NbSiC2 (P63mc) was studied in PET-MAD-S 1.6 (machine-learned potential), where its K$_0$ equals 196 GPa.
Within PET-OMat-S (machine-learned potential), Ge$_4$Ni$_2$PdPt (Pm, #6) (-2.25% [010] uniaxial strain) is found to have an average volume per atom of 15.2 Å^3/atom.
aluminum oxychloride (Pmmn, #59) (+1% [100] uniaxial strain) was studied in MACE-MPA-0+D3(BJ) (machine-learned potential), where its strain energy per atom equals 0.842 meV atom⁻¹ and its uniaxial tensile stress (negative in compression) equals 1.728 GPa.
Hf5CN4 (R-3m) (-0.8% biaxial strain in the (0001) plane) was studied in PET-MAD-S 1.6 (machine-learned potential), where its average volume per atom equals 11.7 Å^3/atom.
Within PBE+D3(BJ), magnesium gallate (R3m, #160) (remark: doubtful: it includes the strain energy of another functional's geometry) is found to have a structural energy difference relative to the Imma form of 5.64 meV atom⁻¹.
PbTiO2S (P4mm) (at 5 GPa) was studied in PBE, where its relative change in volume ΔV/V$_0$ equals -5.424 %.
F$_4$KNaNi (Fmm2, #42) was studied in PBE, where its average volume per atom equals 14.5 Å^3/atom.
Experiment gives unstrained MoN (P63mc) a volume of 10.01 Å³/atom (diffraction). δ-molybdenum mononitride (P6$_3$mc, #186) (-2% [0001] uniaxial strain) was studied in PBEsol, where its average volume per atom equals 9.8 Å^3/atom.
Au$_3$IPRb (P3m1, #156) was studied in PET-OMat-S (machine-learned potential) (remark: without LO-TO splitting), where its highest-frequency Γ mode without LO–TO splitting equals 344 cm^-1.
Measurements on Au3In2 (P-3m1) find a = 4.537, c = 5.659 Å (X-ray diffraction). Within PBE, Au$_3$In$_2$ (P$\bar{3}$m1, #164) is found to have an a-axis length of 4.695 angstrom, a c-axis length of 5.762 angstrom, a volumetric mass density of 12.39 g/cm³, a mean nearest-neighbour distance of 2.834 angstrom, a shortest In nearest-neighbour distance of 2.811 angstrom and a longest In–neighbour distance in the first coordination sphere of 3.407 angstrom.
Ti3HfCN3 (Amm2) (+0.75% biaxial strain in the (100) plane) was studied in PBE, where its longest N–neighbour distance in the first coordination sphere equals 2.248 angstrom and its lattice strain Δd/d$_0$ of the (100) planes equals -0.442 %.
Within PBEsol, CoMgO$_2$ (P4/mmm, #123) is found to have a volumetric mass density of 4.970 g/cm³, a mean nearest-neighbour distance of 1.964 angstrom, an a-axis length of 3.688 angstrom, a c-axis length of 2.830 angstrom and a mean distance d$_{avg}$ of the 4 nearest atoms from the Co site of 1.844 angstrom.
Within PBE, KLiO$_6$Ta$_2$ (Amm2, #38) is found to have a formation energy from the elements of -2.65 eV atom⁻¹.
Pb3Hg3S3TeSe2 (P31m) was studied in PBEsol, where its volumetric mass density equals 7.044 g/cm³, its mean nearest-neighbour distance equals 2.682 angstrom, its a-axis length equals 7.288 angstrom, its c-axis length equals 8.226 angstrom and its mean distance d$_{avg}$ of the 4 nearest atoms from the Pb site equals 2.969 angstrom.
Within PBE0@PBE, Al$_2$GaInO$_6$ (Cm, #8) is found to have a computed energy band gap of 5.23 eV.
h-boron nitride (+2% (0001) biaxial strain, out-of-plane dimension fixed) was studied in rev-vdW-DF2, where its mean nearest-neighbour distance equals 1.478 angstrom, its shortest N nearest-neighbour distance equals 1.478 angstrom and its longest N–neighbour distance in the first coordination sphere equals 1.478 angstrom.
Within SevenNet-l3i5+D3(BJ) (machine-learned potential), CaO$_6$Sn$_2$Sr (P4/mmm, #123) (remark: without LO-TO splitting) is found to have a highest-frequency Γ mode without LO–TO splitting of 787 cm^-1.
As$_5$Ga$_4$In (R3m, #160) (+1.6% strain along the [1$\bar{1}$00] axis, no transverse cell relaxation) was studied in PBE, where its strain energy per atom equals 1.939 meV atom⁻¹ and its uniaxial tensile stress (negative in compression) equals 1.675 GPa.
Experimentally, LaRu3Si2 (P6/mmm) has a = 5.676, c = 3.558 Å (powder XRD at room temperature). Within PBEsol, LaRu$_3$Si$_2$ (P6/mmm, #191) is found to have an a-axis length of 5.611 angstrom, a c-axis length of 3.592 angstrom, a volumetric mass density of 8.448 g/cm³ and a mean nearest-neighbour distance of 2.555 angstrom.
Within PBEsol, As$_8$Ga$_3$V$_3$ (P$\bar{6}$, #174) is found to have a volumetric mass density of 4.920 g/cm³, a mean nearest-neighbour distance of 2.392 angstrom, an a-axis length of 9.986 angstrom, a c-axis length of 3.758 angstrom and a mean distance d$_{avg}$ of the 3 nearest atoms from the As site of 2.432 angstrom.
Ti2AlN3 (P-3m1) was studied in PBE, where its computed energy band gap equals 0.00 eV.
Within PET-OMAD-S (machine-learned potential), 2H delafossite copper indium oxide (+2% [0001] uniaxial strain) is found to have a strain energy per atom of 4.244 meV atom⁻¹ and a uniaxial tensile stress (negative in compression) of 4.924 GPa.
Within PBE+D3(BJ), AlAs$_3$Ga$_2$ (Imm2, #44) is found to have an average volume per atom of 23.1 Å^3/atom.
Within vdW-DF-C09, Pt$_2$Se$_8$SnTa (P2/m, #10) is found to have a mean density of states in a window of roughly ±0.4 eV centred on E$_F$ of 0.450 states/eV per atom.